First-principles data

We ran PBE+D3(BJ) on magnesium difluoride (MgF2) (P-3m1, trigonal) and found that its wavenumber of the lowest-lying optical phonon at the Brillouin zone centre (negative if imaginary) is 316.1 cm^-1 and its direction-averaged optical dielectric constant is 1.925. Experiment gives MgF2 (rutile, P42/mnm) an electronic permittivity of 1.9.
We ran r2SCAN meta-GGA on Cd4HfSnO8 (P2/m) (at 2.5 GPa) and found that its a is 5.554 Å, its length of lattice vector b is 3.196 Å, its unit-cell edge length c is 9.999 Å, its ρ_calc is 8.187 g cm⁻³, its mean NN distance is 2.126 Å and its shortest bond length from Cd to its first coordination sphere is 2.244 Å.
We ran GGA-PBE on the sodium copper iodide Na3CuI4 (R-3m, rhombohedral) and found that its calculated direct band gap is 1.750 eV.
When scandium orthoaluminate (ScAlO3) (R3, rhombohedral) is calculated with HSEsol, the calculated direct band gap is 6.259 eV.
When the aluminum gallium arsenide AlGaAs2 (Ima2, orthorhombic) is calculated with DFT-LDA (remark: doubtful: it includes the strain energy of another functional's geometry), the energy per atom referenced to the P-4m2 atomic arrangement is -0.603 meV atom⁻¹.
We ran MACE-MPA-0 (machine-learned potential) on VMnB4 (Pmmm) and found that its wavenumber of the lowest-lying optical phonon at the Brillouin zone centre (negative if imaginary) is 177.5 cm^-1.
We ran GGA-PBE on D022 zirconium trialuminide (same cell size and shape as ZrGa3) and found that its calculated E_gap is 0.00 eV. In the lab, unstrained ZrAl3 (tetragonal, I4/mmm) shows a band gap of 0 eV (a metal, no gap).
We ran MACE-MPA-0 (machine-learned potential) on the scandium bismuth gallium oxide ScBi2GaO6 (R-3, rhombohedral) and found that its volume is 13.4 A^3/atom.
We ran GGA-PBE on intermetallic Zr3Ag (Pm-3m, cubic) and found that its volume is 21.4 A^3/atom. Measurements on Zr3Ag (P4/mmm) find a volume of 20.78 Å³/atom (diffraction).
We ran PET-OMat-S (machine-learned potential) on ZrTi3Si2Ge2 (Pmm2) (remark: without LO-TO splitting) and found that its ω_max(Γ) is 343 cm^-1.
We ran HSE06@PBE on LiH2AlCO5 (Imma) and found that its calculated direct band gap is 7.527 eV.
We ran rev-vdW-DF2 on CdCl2-type NiI2 (R-3m) and found that its volume is 28.0 A^3/atom.
When Ag2NiGeTe4 (I-42m) is calculated with WC, the near-Fermi-level density of states (DOS, window half-width ≈ 0.2 eV) is 0.782 states/eV per atom.
We ran GGA-PBE on Co (Fm-3m) and found that its C12 is 175.6 GPa, its C44 is 148.1 GPa and its highest spin magnetic moment among all atomic sites is 1.692 Bohr magnetons. When it is measured, the C12 is 160 GPa (298 K) and the C44 is 92 GPa (298 K). When Co (cubic close-packed (fcc), nanocrystalline, Fm-3m) is measured, the ordered moment is 1.8 μB (film, 21.6 nm, for Co, 300 K, SQUID magnetometry).
We ran RPBE on the lithium tantalum niobium oxide Li2TaNbO6 (R3, rhombohedral) (under biaxial strain of +1.5% in the (10-10) plane) (remark: doubtful) and found that its electron band mass is 2.83 m_0.
When the hafnium zirconium titanium oxide HfZr2TiO8 (C222, orthorhombic) is calculated with GGA-PBEsol (remark: without LO-TO splitting), the ω_max(Γ) is 809 cm^-1.
When the tin germanide SnGe (P63/mmc, hexagonal) is calculated with RPBE (remark: doubtful: it includes the strain energy of another functional's geometry), the E_form is 0.22 eV atom⁻¹.
We ran PBE+D3(BJ) on Au1 I1 Te1 (P21/c, monoclinic) and found that its shortest bond length from Te to its first coordination sphere is 2.666 Å and its longest Te–neighbour distance in the first coordination sphere is 2.700 Å.
We ran GGA-PBEsol on copper iron diselenide (CuFeSe2) (P-42m, tetragonal) and found that its near-Fermi-level density of states (DOS, window half-width ≈ 0.4 eV) is 0.397 states/eV per atom and its highest spin magnetic moment among all atomic sites is 2.790 Bohr magnetons.
We ran GGA-PBE on C2 Hf2 N3 Ti3 (I4/mmm, tetragonal) (under biaxial strain of +2.4% in the (001) plane) and found that its volume is 11.3 A^3/atom.
We ran GGA-PBEsol on the barium lanthanum cobalt oxide BaLaCo2O6 (P4/mmm, tetragonal) and found that its a is 3.850 Å, its unit-cell edge length c is 7.566 Å, its ρ_calc is 7.257 g cm⁻³, its mean NN distance is 2.059 Å, its shortest bond length from Ba to its first coordination sphere is 2.722 Å and its longest Ba–neighbour distance in the first coordination sphere is 2.800 Å. Experimentally, it has a = 3.9, c = 7.716 Å (X-ray powder diffraction).
We ran GGA-PBEsol on A-type scandium sesquioxide and found that its isotropic shear modulus μ (Hill approximation) is 39.85 GPa, its E_VRH is 111.4 GPa, its C11 is 298.5 GPa, its C12 is 172.9 GPa and its C13 is 129.4 GPa. In the lab, Sc2O3 (Ia-3) shows a shear modulus of 90.5 GPa (on a polycrystal) and a Young's modulus of 241.24 GPa (ceramic, transparent, low porosity).
When cubic perovskite lead metastannate is calculated with PET-MAD-S 1.6 (machine-learned potential) (remark: without LO-TO splitting), the ω_max(Γ) is 679 cm^-1.
When intermetallic TaW2Mo (P2/m, monoclinic) (under biaxial strain of +2.25% in the (001) plane) is calculated with MACE-MPA-0 (machine-learned potential), the volume is 16.9 A^3/atom.